## S (P-1), at 1 GPa
LDA results
atomic volume: 22.2 Å³ per atom
observed: S (Fddd) at ambient pressure: volume 25.76 Å³/atom (298 K, diffraction)

## Fe5NiPt6 (#71)
SevenNet-l3i5 (machine-learned potential) results
remark: not the ground state
atomic volume: 13.9 Å³ per atom

## W3Pt (#223)
WC results
atomic volume: 15.6 Å³ per atom

## K2GeBr4 (#139)
PET-MAD-S 1.6 (machine-learned potential) results
atomic volume: 35.0 Å³ per atom

## calcium orthostannate (#55), +3% biaxial strain parallel to (100)
PBEsol results
atomic volume: 13.5 Å³ per atom
observed: unstrained Ca2SnO4 (Pbam): volume 13.02 Å³/atom (diffraction)

## Hf3Nb3Ge2Si (#189)
r²SCAN results
atomic volume: 18.0 Å³ per atom

## C40 CrSi2 (P6222), -0.75% biaxial strain in the (0001) plane
r²SCAN results
atomic volume: 11.5 Å³ per atom
observed: unstrained CrSi2 (P6422): volume 12.02 Å³/atom (diffraction)

## Zn2MoO4 (#15)
PBEsol results
atomic volume: 13.1 Å³ per atom

## GaB4Sb3P2 (#160)
PET-OMat-S (machine-learned potential) results
atomic volume: 17.9 Å³ per atom

## Ca2LaPt2PdCd3 (Amm2)
r²SCAN results
atomic volume: 22.7 Å³ per atom

## PtGe6S2Se5 (#12), at a pressure of 2 GPa
MACE-MPA-0 (machine-learned potential) results
atomic volume: 20.9 Å³ per atom

## krypton (#229)
vdW-DF3-opt1 results
atomic volume: 43.0 Å³ per atom

## AuCu5P (#123)
PET-OMat-S (machine-learned potential) results
atomic volume: 13.6 Å³ per atom

## Fr9Bi2Sb (#71)
HSE06 results
atomic volume: 54.8 Å³ per atom

## YSc2Al2N5 (#12), -1% biaxial strain parallel to (001)
PET-OMat-S (machine-learned potential) results
atomic volume: 10.8 Å³ per atom

## Sn4CSi3 (Amm2), +0.5% biaxial strain in the (001) plane
PET-MAD-S 1.6 (machine-learned potential) results
atomic volume: 24.4 Å³ per atom

## tantalum phosphide (#189)
PBEsol results
atomic volume: 17.5 Å³ per atom

## ordered GaTe0.5S0.5 (#160), ε_[1-100] = -2%, uniaxial
HSE06+D3 results
atomic volume: 26.1 Å³ per atom

## NbMo3CN3 (P3m1)
PBEsol results
atomic volume: 10.1 Å³ per atom

## SrCrF4 (#140), alternating spin-up and spin-down (101) planes
r²SCAN results
atomic volume: 14.7 Å³ per atom
observed: SrCrF4 (I4/mcm): volume 14.64 Å³/atom (diffraction)

## LiSr2RuO6 (#87)
PBEsol results
remark: doubtful
atomic volume: 11.7 Å³ per atom

## Bi4As2Se3 (#164), ε_[1-100] = +0.75%, uniaxial
r²SCAN+D3(BJ) results
atomic volume: 28.0 Å³ per atom

## NiAg6 (#166)
PBEsol results
atomic volume: 15.8 Å³ per atom

## tin diselenide (#166)
LDA results
atomic volume: 25.0 Å³ per atom
observed: SnSe2 (P-3m1): volume 25.64 Å³/atom (diffraction)